First-principles data

PbC₃ (space group P4̄m2) by DFT-PBE -> mean atomic volume 12.3 Å³ per atom
LiSnVF₆ (space group P312) by PBE+U -> mean atomic volume 14.2 Å³ per atom
In₂Ga₃Al₃N₈ (space group Pm), (001) in-plane biaxial strain of -1.5% by DFT-PBEsol -> mean atomic volume 11.7 Å³ per atom
rutile VO2 (space group P42/mnm), -1% uniaxial strain along [001] by PET-OMat-S (machine-learned potential) (remark: doubtful: it relaxed to a cell whose proportions differ from the given one's by over 8%) -> mean atomic volume 10.3 Å³ per atom [observed: unstrained VO2 (P42/mnm): volume 9.77 Å³/atom (diffraction)]
Pb2HfZrO6 (space group R3m) by DFT-PBE -> mean atomic volume 14.8 Å³ per atom
Nb₈Al₂C₃N₃ (space group P3̄m1), +2.25% axial strain in the [0001] direction by MACE-MPA-0 (machine-learned potential) -> mean atomic volume 13.0 Å³ per atom
Cr (space group Im3̄m) by MEAM (force field) -> mean atomic volume 12.0 Å³ per atom [observed: volume 11.99 Å³/atom (diffraction)]
ReSSe (space group P6₃mc), under 1 GPa by rev-vdW-DF2 -> mean atomic volume 18.2 Å³ per atom
Zr₂Rh₂BiSb (space group R3m), +0.5% axial strain in the [0001] direction by DFT-PBE -> mean atomic volume 21.7 Å³ per atom
2H-CuAlO₂ by rigid-ion Morse (force field) -> mean atomic volume 9.8 Å³ per atom [observed: volume 9.99 Å³/atom (diffraction)]
Sn₂GeSiO₈ (space group Pm) by DFT-PBEsol -> mean atomic volume 10.4 Å³ per atom
ordered InP₀.₅As₀.₅ (space group P3m1) by SevenNet-0 (machine-learned potential) -> mean atomic volume 27.8 Å³ per atom
Ti2MoN3 (space group I4/mmm) by DFT-PBE -> mean atomic volume 9.8 Å³ per atom
LaNi₆Si₄ (space group P6̄m2) by DFT-PBE -> mean atomic volume 13.2 Å³ per atom
ordered Zr₀.₅Ti₀.₅O₂ (space group Pmn2₁), (001) in-plane biaxial strain of -1% by DFT-PBE -> mean atomic volume 19.2 Å³ per atom
CsGeI₂Br (space group Pmmm), under 1 GPa by DFT-PBE -> mean atomic volume 38.5 Å³ per atom